Simulation summary

formula & symmetry & theory & volume [Å3/atom] & lab value \\
\hline
cesium strontium manganese bromide (Cs2SrMnBr6) & P-3m1 & PET-OMat-S (machine-learned potential) & 41.1 & - \\
LuPb2 & I4/mmm & r²SCAN+SOC & 27.8 & volume = 30.03 Å³/atom (diffraction) \\
W-Ni-Al compound WNiAl & Cmmm & GGA-PBEsol & 13.4 & - \\
Pd2CuPt3Rh3Ti3 & P-1 & r²SCAN & 14.3 & - \\
chromium nitride (Cr3N) & P6_322 & r²SCAN+rVV10 & 9.9 & - \\
V-Co compound V2Co3 & P2_1/m & GGA-PBEsol & 11.1 & - \\
Y-Ni-Sn compound YNiSn & P-62m & PET-OMat-S (machine-learned potential) & 20.1 & YNiSn (Pnma): volume = 20.23 Å³/atom (diffraction) \\
YNi2Cu4 & I4/mmm & GGA-PBEsol & 13.1 & - \\
LiRuO3 & R3c & GGA-PBEsol & 9.4 & - \\
Pd3Zn2Al2 & R-3m & r²SCAN & 15.2 & - \\
Ca-Rh-Al compound CaRh2Al2 & P4/mbm & BEEF-vdW & 16.6 & - \\
Sr2CsSbO5 & Immm & HSE & 16.5 & - \\